Simulation summary

| Compound | Symmetry | Case | observed | Theory | Remark | Optical refractive index | Optical anisotropy Δn |
|---|---|---|---|---|---|---|---|
| CaO5Te2 | P2_1/c | - | - | BLYP | of the electrons alone, at long wavelengths | 1.85 | 0.198 |
| orthorhombic Sb2Se3 | Pnma | on the r2SCAN+D4 structure | refractive index = 4.05 (at 1550 nm, crystalline state, ellipsometry) | r2SCAN | of the electrons alone, at long wavelengths | 3.81 | 1.12 |
| KTP-type O5PTiTl | - | - | - | r²SCANh | of the electrons alone, at long wavelengths | 2.00 | 0.0686 |
| CaO6V2 | C2/m | - | - | PBE0 | it relaxed far from the starting structure; of the electrons alone, at long wavelengths | 1.81 | 0.177 |
| tellurobismuthite (Bi2Te3) | - | cell and ions relaxed in r2SCAN+rVV10 | refractive index = 9 (at 15000 nm) | r²SCAN+rVV10 with independent particles and G0W0's gap | at long wavelengths | 4.94 | 0.233 |
| BaGa2Ge2O8 | P21/c | - | - | BLYP | of the electrons alone, at long wavelengths | 1.74 | 0.0275 |
| monoclinic NdO4P | - | - | refractive index = 1.793 (monazite, at 589 nm, least principal value, natural mineral) | revPBE+D3 | of the electrons alone, at long wavelengths | 1.87 | 0.0772 |
| BrIn | Cmcm | - | - | revPBE+D3 | of the electrons alone, at long wavelengths | 2.78 | 0.344 |
| BaEr2O5Zn | Pnma | - | - | BLYP | of the electrons alone, at long wavelengths | 2.09 | 0.0206 |
| rocksalt ClRb | - | - | refractive index = 1.4936 (cubic, at 589 nm) | BLYP | of the electrons alone, at long wavelengths | 1.49 | 0.000 |
| beta-GaS | - | cell and ions relaxed in r2SCAN+rVV10 | refractive index = 2.715 (at 633 nm) | HSE06 | on the structure from r²SCAN+rVV10, of the electrons alone, at long wavelengths | 2.39 | 0.330 |
| perovskite RbMnF3 | Pm-3m | on the r2SCAN+U structure | refractive index = 1.459 | r²SCAN+U with independent particles and r²SCAN+U's gap, at long wavelengths | - | 1.54 | 0.000 |
| antifluorite Mg2Si | - | - | refractive index = 4 (at 550 nm, approximate value) | r²SCAN0 | of the electrons alone, at long wavelengths | 3.40 | 0.000 |
| paraelectric SbSI | Pnma | - | SbSI (phase not stated): refractive index = 3.8 (greatest principal value) | HSE06 | of the electrons alone, at long wavelengths | 2.70 | 0.997 |
| KO3V | Pbcm | structure relaxed with r2SCAN+D4 | refractive index = 1.901 (at 589 nm, greatest principal value), size of the birefringence = 0.142 | r2SCAN | of the electrons alone, at long wavelengths | 1.78 | 0.125 |
| Al2MgO4 spinel | Fd-3m | - | refractive index = 1.72 (mean index) | PBE | of the electrons alone, at long wavelengths | 1.76 | 0.000 |
| calciotantite (CaO11Ta4) | - | - | - | revPBE | of the electrons alone, at long wavelengths | 2.27 | 0.0538 |
| thortveitite-type Mn2P2O7 | C2/m | - | refractive index = 1.695 (at 589 nm) | B3LYP | of the electrons alone, at long wavelengths | 1.70 | 0.0246 |
| Bi4Ge3O12 | I-43d | - | refractive index = 2.15 (quoted scintillator value) | PBE+D3 | of the electrons alone, at long wavelengths | 2.16 | 0.000 |
| Ga2O4Sr | P2_1/c | - | - | HSE06 | of the electrons alone, at long wavelengths | 1.74 | 0.0386 |
| KTP-type AsKO5Ti | - | - | size of the birefringence = 0.0863 (at 1064 nm) | r²SCANh | of the electrons alone, at long wavelengths | 1.82 | 0.0989 |
| BaO12Sm2Ti4 | Pm | - | - | RPBE | of the electrons alone, at long wavelengths | 2.37 | 0.105 |
| BiITe | P3m1 | - | - | r²SCANh | of the electrons alone, at long wavelengths | 3.03 | 0.884 |
| CoO6Ta2 | P4_2/mnm | - | - | revPBE | of the electrons alone, at long wavelengths | 2.55 | 0.0890 |